Computed values

Compound; Space group; System; Functional; Remark; Result; expt.
ordered Ge0.125Si0.875; Cm; -; GFN1-xTB (tight binding); -; calculated direct gap Eg,dir 0.724 eV; -
C4H6O2Te2; P-1; -; HSE06+D3; -; "calculated direct gap Eg,dir 2.023 eV; harmonic mean of the directional hole effective masses 1.518 m₀"; -
MgCd2S2Se; I4mm; -; PBEsol; doubtful: the gap is so narrow that the bands may be crossed or inverted; calculated direct gap Eg,dir 1.319 eV; -
KGaSiS4; I-4; -; DD-r²SCANH; -; calculated direct gap Eg,dir 5.161 eV; -
SrGaF5; Immm; -; r2SCAN; -; calculated direct gap Eg,dir 6.821 eV; -
Rb2O; Pnma; on the lattice of K2O; HSE06; -; calculated direct gap Eg,dir 4.416 eV; -
ScBi3Sb2Te9; P3m1; +1% uniaxial strain along [11-20]; TM; -; calculated direct gap Eg,dir 0.400 eV; -
ordered Si0.375Ge0.625O2; P1; -; r2SCAN; -; calculated direct gap Eg,dir 4.767 eV; -
Ag2O3; Fdd2; +2% biaxial strain in the (100) plane, other dimensions held; r2SCAN; -; calculated direct gap Eg,dir 0.757 eV; -
B2SbAs; Cm; +1% uniaxial strain along [100]; HSE06; -; "calculated direct gap Eg,dir 1.255 eV; harmonic mean of the directional hole effective masses 0.281 m₀; E(ε) − E(0) 1.268 meV per atom; uniaxial stress σ (positive in tension) 2.596 GPa"; -
Ca3GeO; Imma; +2.25% uniaxial strain along [010]; HSE06; -; "calculated direct gap Eg,dir 0.513 eV; E(ε) − E(0) 3.723 meV per atom; uniaxial stress σ (positive in tension) 2.452 GPa"; unstrained Ca3GeO (Imma): band gap = 0.8 eV (powder, diffuse reflectance)
Y3ScO6; R3; -; HSE06; -; calculated direct gap Eg,dir 6.256 eV; -